Within r2SCAN, a substitutional arsenic impurity at the silicon site (site 2 of 2) in NiSi₃P₄ (space group No. 121) (on 1 of 12 sublattice sites) is found to have an energy of substitution of 1.76 eV.
Within PBEsol, a (112̄0)-oriented surface of Zn₃MgS₄ (space group No. 156) (t_film = 9.6 Å) is found to have a mean nearest-neighbour (NN) spacing of 2.297 Å, a slab thickness d between the centres of the outermost atoms of 8.255 Å and a shortest nearest-neighbor distance of 2.235 Å.
A substitutional selenium impurity at the bromine site in Sn₂RbAsBr₂ (space group No. 187) (on 1 of 8 sublattice sites) was studied in r2SCAN, where its length of lattice vector a equals 4.224 Å, its lattice constant c equals 12.49 Å, its mean distance between the dopant and its 6 nearest neighbours equals 3.272 Å and its relative change in volume per atom equals -0.704 %.
Within PBEsol, a (110) film of ZnO (about 9 Å thick, with Ni for the outermost Zn) is found to have a density of states N(E) averaged over approximately EF ± 0.2 eV of 0.315 states/eV per atom, a spin polarization near the Fermi level of -85.43 % and a max. atomic spin moment ms of 1.453 μB.
As measured, AgGa0.5In0.5Se2 (alloy, I-42d) has a band gap of 1.4 eV (optical transmission edge). Ag2InGaSe4 (space group I-4) was studied in PBE+D3, where its calculated band gap Eg equals 0.19 eV.
A sheet of TiHf₂S₆ (space group No. 12) (layer count 2) was studied in SevenNet-l3i5+D3(BJ) (machine-learned potential), where its cleavage energy equals 0.45 J/m^2.
Within r2SCAN, a (0001)-oriented surface of D019 InTi₃ (t_film = 7.1 Å) is found to have a calculated band gap Eg of 0.00 eV.
Cd₆SeS₂Te₃ (space group No. 157) was studied in PBE, where its bulk modulus equals 42 GPa.
The (010) surface of Ta2AsP (space group Imm2) (6.8 Å film) was studied in PBE, where its mean nearest-neighbour (NN) spacing equals 2.526 Å, its slab thickness d between the centres of the outermost atoms equals 5.679 Å and its shortest nearest-neighbor distance equals 2.487 Å.
Within r2SCAN+D3(BJ), a substitutional arsenic impurity at the sulfur site (site 3 of 3) in Mo₃W₂S₃Se₇ (space group No. 8) (on 1 of 6 sublattice sites) is found to have a calculated largest energy gap near the Fermi level of 0.837 eV and a calculated occupied-unoccupied gap of 0.000 eV.
The (001) surface of Ba2ZnO3 (space group C2/c) (18.7 Å film) was studied in LDA, where its E_vac − E_VBM equals 3.80 eV.
Within PBE+D3(BJ), a sheet of Bi₂Sb₂S₃Te₃ (space group No. 8) (layer count 2) is found to have a cleavage energy of 0.39 J/m^2.
Within PBEsol, a neutral tin-on-silicon antisite defect (site 7 of 7) in SnSi₇C₆Ge₂ (space group No. 6) (32-atom supercell, referenced to the pure elements) is found to have a formation energy E_f of 2.31 eV.
TiHfSiGe (space group No. 6) was studied in PET-MAD-S 1.6 (machine-learned potential), where its formation energy from the elements equals -0.73 eV/atom.
Within PBE+D3, a neutral arsenic-on-antimony antisite defect in CuPt-ordered Ga₂AsSb (28-atom supercell, referenced to the pure elements) (remark: doubtful: it includes the strain energy of another functional's geometry) is found to have a formation energy E_f of -0.62 eV.
The neutral phosphorus self-interstitial in BaLi₄P₂ (space group No. 141) (28-atom supercell, referenced to the pure elements) was studied in PBE (remark: doubtful: it includes the strain energy of another functional's geometry), where its formation energy E_f equals 0.66 eV.
Within optB88-vdW, a neutral selenium vacancy (next to 3 W) in MoWS₂Se₂ (space group No. 156) (24-atom supercell, referenced to the pure elements) (remark: doubtful: it includes the strain energy of another functional's geometry) is found to have a formation energy E_f of 2.47 eV.
When unstrained Li2O (Fm-3m) is measured, the band gap is 8.0 eV. Li₂O (space group No. 166) (with +1.6% equibiaxial strain applied parallel to (111)) was studied in B3LYP, where its calculated largest energy gap near the Fermi level equals 7.127 eV and its calculated occupied-unoccupied gap equals 7.127 eV.
Within PBE, the (001) surface of BaSiN2 (space group Cmce) (3.8 Å film) is found to have a CBM depth below vacuum of 1.33 eV.
Within PBE, a (100)-oriented surface of OsS₂ (space group No. 58) (t_film = 9.0 Å) is found to have a work function of 4.85 eV.
A (112̄0)-oriented surface of Al₃CuAg (space group No. 156) (t_film = 8.4 Å) was studied in SCAN (remark: doubtful: it includes the strain energy of another functional's geometry), where its γ_surf equals 1.02 J/m^2.
Within PBE, a (101̄0)-oriented surface of AgCo (space group No. 166) (t_film = 6.3 Å) is found to have a net spin moment of 0.89 μ_B/atom.
A (110)-oriented surface of LaB₆ (space group No. 221) (t_film = 8.8 Å) was studied in LDA (remark: doubtful: it includes the strain energy of another functional's geometry), where its γ_surf equals 3.19 J/m^2.
Within PBE, a (010)-oriented surface of TiSi (space group No. 65) (t_film = 12.6 Å) is found to have a γ_surf of 1.14 J/m^2.